LiCaBi (P-62m) | r²SCAN | r2SCAN gap without the coupling: 1.10 eV
CsTiON (Pca2_1) | r²SCAN | r2SCAN gap without the coupling: 2.77 eV
RaSr3Cl8 (I4/mmm) | r²SCAN | r2SCAN gap without the coupling: 5.81 eV
C6H16AuBF4N4 (C2/c) | r²SCAN | r2SCAN gap without the coupling: 2.26 eV
Rb2PdBr2Cl2 (Pmm2) | r²SCAN | r2SCAN gap without the coupling: 1.65 eV
IrIn2Ga (I4_1/amd) | r²SCAN | r2SCAN gap without the coupling: 0.42 eV
RaUSi2O8 (Cmcm) | r²SCAN | r2SCAN gap without the coupling: 2.74 eV
antiferroelectric sodium cyanide (Pmmn) | r²SCAN | r2SCAN gap without the coupling: 5.67 eV
B6As (R-3m) | r²SCAN | r2SCAN gap without the coupling: 2.88 eV [lab value: band gap 3.47 eV]
Na2Cd2TeO6 (C2/m) | r²SCAN | r2SCAN gap without the coupling: 2.10 eV
Tl5BiS4 (C2/m) | r²SCAN | r2SCAN gap without the coupling: 0.69 eV
Ag2CdSnTe3S (Cm) | r²SCAN | r2SCAN gap without the coupling: 0.25 eV
C13H13N3O5 (P-1) | r²SCAN | r2SCAN gap without the coupling: 1.45 eV
Sr3ScIrO6 (R-3c) | r²SCAN | r2SCAN gap without the coupling: 2.82 eV
Cs2RbAu3Bi2 (R-3m) | r²SCAN | r2SCAN gap without the coupling: 1.31 eV
CsAuPSe2S (C2/m) | r²SCAN | r2SCAN gap without the coupling: 1.51 eV
Na2Sn(PO4)2 (P-3) | r²SCAN | r2SCAN gap without the coupling: 4.69 eV
Sn2TeAt2 (R-3m) | r²SCAN | r2SCAN gap without the coupling: 0.71 eV
C13H18N4O3S (P-1) | r²SCAN | r2SCAN gap without the coupling: 2.64 eV
AgAuBr4 (C2/c) | r²SCAN | r2SCAN gap without the coupling: 0.39 eV
LaBS3 (P2_1/m) | r²SCAN | r2SCAN gap without the coupling: 1.70 eV [lab value: LaBS3 (Pna21): band gap 2.9 eV (powder, diffuse reflectance)]
C15H12F3N3 (P-1) | r²SCAN | r2SCAN gap without the coupling: 2.50 eV
TiSnF6 (Fm-3m) | r²SCAN | r2SCAN gap without the coupling: 2.79 eV
KIn2AlCl6 (P-3m1) | r²SCAN | r2SCAN gap without the coupling: 4.06 eV